Q: What does r²SCAN give for Co4MnSe8 (No. 216) (remark: metallic, and in good metals electrons carry most of the heat)?
A: The Pugh's ductility index (B/G) is 2.23, the longitudinal sound velocity v_L is 4.21 km s⁻¹, the v_t is 2.23 km s⁻¹, the mean sound velocity v_m is 2.49 km s⁻¹, the Debye characteristic temperature is 276 K and the κ_min is 0.67 W/(m K).

Q: What does HSE06 give for MgCdS2 (No. 156)?
A: The calculated smallest direct gap is 3.02 eV and the calculated band gap including spin-orbit coupling is 3.01 eV.

Task: estimate the GW (G₀W₀@r²SCAN) result for FeCrO3 (No. 148).
Answer: calculated smallest direct gap 1.64 eV, calculated band gap including spin-orbit coupling 1.59 eV, magnitude of the valence-band-edge exchange splitting 1.14 eV, abs(E_CBM↑ − E_CBM↓) 1.90 eV, quasiparticle renormalization factor Z at the VBM 0.66 and Z_CBM 0.63
As measured, FeCrO3 (alloy, R-3c) has a band gap of 1.67 eV (diffuse reflectance at room temperature).

Q: What does r²SCAN give for HfTiIrCu (No. 216)?
A: The CIE 1976 lightness is 70, the a* is 16, the colour coordinate b* is 15 and the CIELAB chroma C* is 22.

Task: estimate the r²SCAN result for K5HF4 (No. 12).
Answer: K 3p orbital occupancy per atom 6.0, centre of gravity of the occupied K 3p states with respect to the top of the valence band -12.51 eV, H 1s orbital occupancy per atom 1.6, centre of gravity of the occupied H 1s states with respect to the top of the valence band -0.22 eV, F 2p orbital occupancy per atom 5.8 and centre of gravity of the occupied F 2p states with respect to the top of the valence band -3.08 eV

Q: What does r²SCAN+U give for CsCaUI6 (No. 163)?
A: The opposite-spin valence band edge below the VBM is 1.59 eV and the onset of opposite-spin states above the bottom of the conduction band is 0.54 eV.

Q: What does HSE06 give for ZnRhF6 (No. 163)?
A: The calculated band gap is 2.26 eV.

Q: What does r²SCAN give for In7Sb (No. 225)?
A: The CIE 1976 lightness is 94, the a* is -1, the colour coordinate b* is 1 and the CIELAB chroma C* is 1.

Task: estimate the r²SCAN result for LaMgRh2 (No. 123).
Answer: average Bader charge of La 1.20 e, average Bader charge of Mg 1.54 e and average Bader charge of Rh -1.37 e

Q: What does r²SCAN give for Hf2ZrSi (No. 63)?
A: The elastic stiffness C11 is 195 GPa, the elastic stiffness C12 is 72.8 GPa, the elastic stiffness C13 is 99.8 GPa, the elastic stiffness C22 is 218 GPa, the elastic stiffness C23 is 77.6 GPa and the elastic stiffness C33 is 225 GPa.

Q: What does r²SCAN give for V6GaAl5 (No. 71)?
A: The vanadium 3d density of states at the Fermi energy per eV per vanadium atom is 0.50, the gallium 4s density of states at the Fermi energy per eV per gallium atom is 0.022, the gallium 4p density of states at the Fermi energy per eV per gallium atom is 0.10 and the aluminum 3p density of states at the Fermi energy per eV per aluminum atom is 0.11.

Q: What does r²SCAN give for MgNbAu2 (No. 123)?
A: The minimum magnesium–gold bond distance d_min is 2.85 Å and the minimum niobium–gold bond distance d_min is 2.89 Å.